Computed values

We ran BEEF-vdW on rhombohedral Sn₅STe₄ (R3̄m, #166) (constrained to the Pb₅STe₄ lattice) and found that its computed smallest direct gap is 0.230 eV.

When monoclinic TlNaTeBr₄Cl₂ (C2, #5) is calculated with AM05, the computed smallest direct gap is 2.545 eV.

When tetragonal germania (shear strain of +3% between the [001] and [110] directions) is calculated with HSE06, the computed smallest direct gap is 3.813 eV, the E(ε) − E(0) is 4.122 meV/atom and the σ_shear is 4.749 GPa. In experiments on unstrained GeO2 (rutile, P42/mnm), the band gap is 4.6 eV (single crystal, spectroscopic ellipsometry).

We ran TASK on tetragonal GaAl₄As₅ (I4̄, #82) and found that its computed smallest direct gap is 2.956 eV.

When BaAg2SnS4 (I222) (-3.6% uniaxial strain along [010]) is calculated with GW (G₀W₀@HSE06), the computed smallest direct gap is 2.544 eV.

When KSrHgAs (F-43m) (on the lattice of KSrHgSb) is calculated with PBEsol, the computed smallest direct gap is 0.800 eV.

We ran HSEsol on rhombohedral TiGe₃C₄ (R3m, #160) and found that its computed smallest direct gap is 2.497 eV.

We ran HSE06 on chalcopyrite silver gallium telluride ((110) biaxial strain, ε = -3%) and found that its computed smallest direct gap is 1.346 eV, its E(ε) − E(0) is 13.67 meV/atom and its average in-plane normal stress (+ tensile, − compressive) is -2.373 GPa. In experiments on unstrained AgGaTe2 (chalcopyrite, I-42d), the band gap is 1.32 eV (298 K, direct).

We ran mBEEF on Cu2InAlS4 (I-42m) (-1.5% uniaxial strain along [001]) and found that its computed smallest direct gap is 1.012 eV.

We ran LC-ωPBE on trigonal BeCd₅Se₂Te₄ (P3m1, #156) and found that its computed smallest direct gap is 5.504 eV.

When rhombohedral Cu₃TaS₃Se (R3m, #160) is calculated with TASK, the computed smallest direct gap is 2.639 eV.

We ran DD-r²SCANH on tetragonal Li₂TlAsS₄ (I4̄2m, #121) and found that its computed smallest direct gap is 2.765 eV.

We ran HSE06 on monoclinic MgZn₄O₅ (C2/m, #12) and found that its computed smallest direct gap is 3.581 eV. Experimentally, Zn0.8Mg0.2O (alloy, Fm-3m) has a smallest direct gap of 4.73 eV (film, abstract says band gap).

When AlBNP (P3m1) (-0.75% biaxial strain in the (0001) plane) is calculated with r2SCAN, the computed smallest direct gap is 1.727 eV.

When PbO (I4/m) is calculated with HISS, the computed smallest direct gap is 2.711 eV. As measured, PbO (P4/nmm) has a smallest direct gap of 2.84 eV (300 K, optical absorption).

When tetragonal B₂AsSb (P4̄m2, #115) is calculated with HSE06, the computed smallest direct gap is 1.492 eV.

We ran LDA on SnGeSTe (R3m) (+1.6% biaxial strain in the (0001) plane) and found that its computed smallest direct gap is 0.185 eV.

When trigonal Ga₂AlP₂As (P3m1, #156) ((0001) biaxial strain, ε = +1.2%) is calculated with r2SCAN, the computed smallest direct gap is 1.731 eV.

We ran HSE06 on RbSrCaO6I (R3) (at 10 GPa) and found that its computed smallest direct gap is 5.819 eV.

We ran HSE06 on tetragonal Ag₂InBSe₄ (I4̄, #82) and found that its computed smallest direct gap is 1.632 eV.

We ran HSE06 on rhombohedral CdAlSbSe (R3m, #160) ((0001) biaxial strain, ε = -2%) and found that its computed smallest direct gap is 1.174 eV, its E(ε) − E(0) is 7.821 meV/atom and its average in-plane normal stress (+ tensile, − compressive) is -2.206 GPa.

We ran HSE06 on monoclinic Cs₂PbBr₄ (C2/m, #12) ((010)-plane biaxial strain: +2%, cell clamped out of plane) and found that its computed smallest direct gap is 3.934 eV.

When AgNCO (Cmcm) (+0.8% biaxial strain in the (010) plane) is calculated with LDA (remark: doubtful: it relaxed to a cell whose proportions differ from the given one's by over 8%), the computed smallest direct gap is 2.241 eV.

We ran PBEsol on orthorhombic BaAl₂Se₂Te₂ (Cccm, #66) (-2% strain applied along the [100] axis) and found that its computed smallest direct gap is 2.525 eV.